DFT results

Pb substituting for Tl in Tl2CuNiF6 (space group P4/mmm) (1 in 6) was studied in PBEsol+DMFT (remark: not the ground state; doubtful: the run may have ended in a false, metastable or unconverged electronic or spin state), where its maximum PM-phase persistent d-shell moment equals 1.930 μ_B and its instantaneous d-shell moment (maximum over sites) equals 1.949 μ_B.

CsMgInAs2 (space group C2/m) was studied in DFT-PBEsol, where its calculated energy band gap equals 0.69 eV.

The neutral Ta$_{W}$ defect in C$_{3}$NbTa$_{2}$W (space group R3m) (28 atoms per supercell) was studied in MS-B86bl, where its density of states within about 0.4 eV of the Fermi energy equals 0.357 states/eV per atom.

The Cl$_{B}$ defect in BPt$_{2}$ (space group P6$_{3}$/mmc) (sublattice concentration 1/8) was studied in DFT-HSE06, where its ΔE$_{sub}$ equals 3.73 eV.

Within DFT-PBEsol, the (100) surface of α-Sr2VO4 (space group I4/mmm) (7.6 Å film) (remark: doubtful) is found to have a vacuum work function of 2.22 eV.

Within PET-MAD-S 1.6 (machine-learned potential), ordered ZnSe$_{0.25}$Te$_{0.75}$ (space group P3m1) is found to have a ΔE$_{f}$ of -0.64 eV per atom.

Within DFT-HSE06, Pt$_{4}$Sr$_{3}$Zn$_{4}$ (space group C2/m) is found to have a density of states within about 0.4 eV of the Fermi energy of 0.281 states/eV per atom.

LaPt$_{2}$Y (0 1 0) (space group Amm2) (thickness t = 11.5 Å) was studied in DFT-HSE06 (remark: doubtful: it includes the strain energy of another functional's geometry), where its surface energy per unit area equals 1.21 J m⁻².

Within r2SCAN+SOC, the neutral Rh$_{Ta}$ defect in Rh$_{2}$RuTa (space group P4/mmm) (supercell size: 32 atoms, reference: pure elements) (remark: doubtful: it includes the strain energy of another functional's geometry) is found to have an E$_{f}$ of 2.73 eV.

Within DFT-r2SCAN, Ba6Mg5Ag (space group Cmmm) is found to have a volume per atom of 40.5 A^3/atom.

FeIrSi$_{2}$Y (space group I$\bar{4}$m2) was studied in SCAN+rVV10, where its density of states within about 0.4 eV of the Fermi energy equals 0.465 states/eV per atom.

As measured, CN (Pnnm) has a = 3.935 Å (single crystal, synchrotron single-crystal XRD, on the paper's own axes). Within DFT-r2SCAN, CN (space group Pnnm) is found to have an a-axis lattice constant of 3.933 Å, a cell parameter along the b axis of 5.293 Å, a unit cell dimension c of 2.363 Å, a density ρ of 3.513 g/cm³, an average nearest-neighbor distance ⟨d$_{NN}$⟩ of 1.426 Å and a shortest interatomic distance of 1.426 Å.

Au$_{2}$BaLaZn$_{2}$ (space group P$\bar{3}$m1) was studied in r2SCAN+SOC, where its density of states within about 0.4 eV of the Fermi energy equals 0.651 states/eV per atom.

As measured, GeO2 (rutile, P42/mnm) has a band gap of 4.68 eV. GeO$_{2}$ (space group I$\bar{4}$) was studied in RS-DDH, where its calculated widest band gap in the vicinity of the Fermi level equals 7.870 eV and its calculated ε(lowest unoccupied) − ε(highest occupied) equals 7.870 eV.

The Pd$_{Li}$ defect in Li$_{2}$Se$_{3}$Sn$_{2}$ (space group P$\bar{1}$) (sublattice concentration 1/10) was studied in DFT-PBEsol, where its a-axis lattice constant equals 4.254 Å, its cell parameter along the b axis equals 6.605 Å, its unit cell dimension c equals 6.724 Å, its average distance from the impurity site to the 6 nearest atoms equals 2.667 Å and its change in cell volume per atom equals -1.181 %.

A sheet of SiSe (space group Cmc21) (3 layers) was studied in rVV10, where its effective mass of electrons equals 0.34 m0.

AuPdScZn (1 1 0) (space group F$\bar{4}$3m) (thickness t = 11.3 Å) was studied in DFT (LDA), where its vacuum work function equals 3.89 eV.

A two-dimensional crystal of STeW (space group R3m) (4 layers thick) was studied in DFT (LDA), where its energy of cleavage equals 0.33 J m⁻².

Within DFT-PBEsol, the (110) surface of Hf3P (space group I-4) (15.0 Å film) is found to have a density of states within about 0.2 eV of the Fermi energy of 0.809 states/eV per atom.

Within DFT-r2SCAN, Pt$_{4}$Ta (1 1 0) (space group I4/m) (thickness t = 13.3 Å) is found to have an average nearest-neighbor distance ⟨d$_{NN}$⟩ of 2.714 Å, a slab thickness between the outermost nuclei of 12.12 Å and a shortest interatomic distance of 2.668 Å.

As measured, DyCuAs2 (P4/nmm) has a = 3.884, c = 9.847 Å (295 K, diffraction). DyCuAs2 (space group P4/nmm) was studied in DFT-PBEsol, where its a-axis lattice constant equals 3.862 Å, its unit cell dimension c equals 9.684 Å, its density ρ equals 8.644 g/cm³, its average nearest-neighbor distance ⟨d$_{NN}$⟩ equals 2.645 Å and its shortest interatomic distance equals 2.470 Å.

Within PET-OMat-S (machine-learned potential), the (100) surface of BaIrCu (space group C2/m) (15.9 Å film) is found to have a surface energy per unit area of 0.51 J m⁻².

Within DFT-PBEsol, a neutral Sc vacancy in Y2ScGa6 (space group P-31m) (54-atom cell) is found to have a mean radial shift ⟨Δr⟩ of the defect's first neighbours (negative if inward) of -0.163 Å and a maximum host-atom displacement Δr$_{max}$ of 0.523 Å.

AgAl$_{2}$CuSe$_{4}$ (1 0 0) (space group I$\bar{4}$2m) (thickness t = 8.4 Å) was studied in DFT-r2SCAN, where its conduction band minimum below the vacuum level equals 4.75 eV.